With PBE+U, we obtain for PdCrO3 (C2/c) a lattice constant a of 5.805 Å, a lattice constant b of 9.370 Å, a lattice constant c of 12.80 Å and a β of the conventional cell of 101.5 °.
With GGA-PBE, we obtain for GaIn₂N₂As (P3m1, No. 156) a lattice constant a of 3.704 Å, a lattice constant c of 18.54 Å, a density of 6.066 g/cm³, a mean distance to the nearest neighbour of 2.203 Å, a shortest distance from Ga to its first shell of neighbours of 1.952 Å and a longest distance from Ga to its first shell of neighbours of 2.200 Å.
With GGA-PBE, we obtain for TaHf (P4/mmm, No. 123) a lattice constant a of 2.949 Å, a lattice constant c of 4.686 Å, a density of 14.65 g/cm³ and a mean distance to the nearest neighbour of 2.949 Å.
With GGA-PBEsol, we obtain for PbSrHfNbO6 (F-43m) a lattice constant a of 8.130 Å, a density of 8.186 g/cm³, a mean distance to the nearest neighbour of 2.184 Å, a shortest distance from Hf to its first shell of neighbours of 2.060 Å and a longest distance from Hf to its first shell of neighbours of 2.060 Å.
Calculations on kochkarite (Bi₄PbTe₇) (+0.8% axial strain in the [112̄0] direction) with PBE+D3(BJ) yield a lattice constant a of 4.418 Å, a lattice constant c of 23.80 Å, a density of 7.956 g/cm³, a mean distance to the nearest neighbour of 3.121 Å, a shortest distance from Pb to its first shell of neighbours of 3.210 Å and a longest distance from Pb to its first shell of neighbours of 3.214 Å. When unstrained Bi4PbTe7 (kochkarite, P-3m1) is measured, the density is 7.89 g/cm³ (calculated from X-ray cell). When unstrained Bi4PbTe7 (GeSb4Te7 type, trigonal, P-3m1) is measured, a = 4.44 Å (cell with tripled c axis).
Calculations on Rh₄Eu₃Si₁₆ (I4/mmm, No. 139) with PBE+U yield a lattice constant a of 6.138 Å and a lattice constant c of 22.03 Å.
Calculations on NiPt₂Pd (Pmmm, No. 47) (-1.2% axial strain in the [010] direction) with GGA-PBE yield a lattice constant a of 2.757 Å, a lattice constant b of 3.762 Å, a lattice constant c of 5.571 Å, a density of 15.96 g/cm³, a mean distance to the nearest neighbour of 2.687 Å and a shortest distance from Pd to its first shell of neighbours of 2.750 Å.
With GGA-PBE, we obtain for SnAgF₆ (P1̄, No. 2) a lattice constant a of 5.392 Å, a lattice constant b of 5.574 Å, a lattice constant c of 5.761 Å, a density of 4.307 g/cm³ and a mean distance to the nearest neighbour of 2.012 Å. Experimentally, SnAgF6 (P-1) has a = 5.204, b = 5.253, c = 5.632 Å (powder, on the paper's own axes).